First-principles data

formula, space group, system, theory, remark, result, observed
Ti2HfRh3, No. 123, -, HSE06, without LO-TO splitting, highest Γ-point phonon frequency 276 cm⁻¹, -
SiH3Br, No. 36, P = 4 GPa, HSE06+D3, -, lowest optical phonon frequency at Γ (imaginary shown as negative) 57.18 cm⁻¹, -
ordered W0.75Mo0.25, No. 223, -, PBEsol, -, E_form 0.11 eV/atom, -
K2PbSnCl6, R3, -, r2SCAN, -, static dielectric constant 16.4, -
AlIn2GaO6, No. 187, cell parameters taken from ScIn2GaO6, PET-OMat-S (machine-learned potential), without LO-TO splitting, highest Γ-point phonon frequency 616 cm⁻¹, -
Rb2PoI6, I4/m, -, PBEsol0, -, calculated band gap 3.03 eV, -
YPdSn, No. 189, -, r2SCAN, -, volume 21.7 Å³/atom, -
RbTlIn2Cl4, P2/m, -, LDA, doubtful: it includes the strain energy of another functional's geometry, E_form -1.17 eV/atom, -
Li2TlAs, No. 225, -, MACE-MPA-0 (machine-learned potential), -, polycrystalline P-wave velocity 3.055 km/s; polycrystalline shear wave velocity 1.478 km/s; θ_D from elastic constants 184.6 K, -
Sr2H4SeS3, Cm, -2% uniaxial strain along [001], rVV10, without LO-TO splitting, highest Γ-point phonon frequency 2576 cm⁻¹, -
Sc2HfO, Cmmm, -, r2SCAN+rVV10, -, electronic DOS in a window of about ±0.2 eV centered on the Fermi energy 0.726 states/eV per atom; average v_F 3.384 10⁵ m/s, -
MgPbSe2, No. 31, -, HSE06, -, E_form -0.88 eV/atom, -
Pd5ZnAs, P4/mmm, -, HSE06, -, volume 15.4 Å³/atom, -
InGa3P2Sb2, No. 115, -, r2SCAN, without LO-TO splitting, highest Γ-point phonon frequency 333 cm⁻¹, -
ordered Na0.8K0.2I, No. 71, -, r2SCAN, -, lowest optical phonon frequency at Γ (imaginary shown as negative) 32.60 cm⁻¹, -
Rb2CaMgF6, No. 225, -, r2SCAN+D3(BJ), -, conduction-band effective mass 0.48 m_0, -
In2Ga2AsP2Sb, No. 3, P = 2 GPa, r2SCAN, -, maximum distance from As to its first-shell neighbors 2.599 Å; volume change -2.874 %, -
AgCuZnSiSe4, No. 82, -, HSE06, -, E_form -0.50 eV/atom, -
Ta2NbMn3Co3Ga3, No. 44, -, r2SCAN, -, polycrystalline shear wave velocity 3.439 km/s; θ_D from elastic constants 486.5 K, -
ordered Ba0.75Ca0.25Se, No. 123, "-4.5% uniaxial deformation along [110], cell otherwise fixed", RS-DDH, -, calculated smallest direct gap 2.957 eV, -
TiCr3, No. 71, -, MACE-MPA-0 (machine-learned potential), -, lowest optical phonon frequency at Γ (imaginary shown as negative) 157.0 cm⁻¹, -
LiPd2Au9, No. 164, -, HISS, -, lowest optical phonon frequency at Γ (imaginary shown as negative) 49.99 cm⁻¹, -
AgF2, No. 14, "+1% (001) biaxial strain, out-of-plane dimension fixed", r2SCAN, -, calculated band gap 0.00 eV, "unstrained AgF2 (alpha-AgF2, Pbca): band gap 2.2 eV (ceramic, spectroscopic ellipsometry)"
PbZn3O4, No. 115, -, BLYP, -, E_form -1.34 eV/atom, -